Formula & Symmetry & System & Method & Remark & Result & observed \\
\hline
CsCl-type CsI & - & (110) surface plane, d$_{slab}$ = 15.9 Å & PBE+D3(BJ) & doubtful: it includes the strain energy of another functional's geometry & surface energy 0.20 J/m² & - \\
CuPt-ordered Ga2PAs & R3m & - & DFT-PBEsol & - & calculated band gap 0.95 eV & Ga2PAs (alloy, F-43m): band gap 2.0 eV (300 K) \\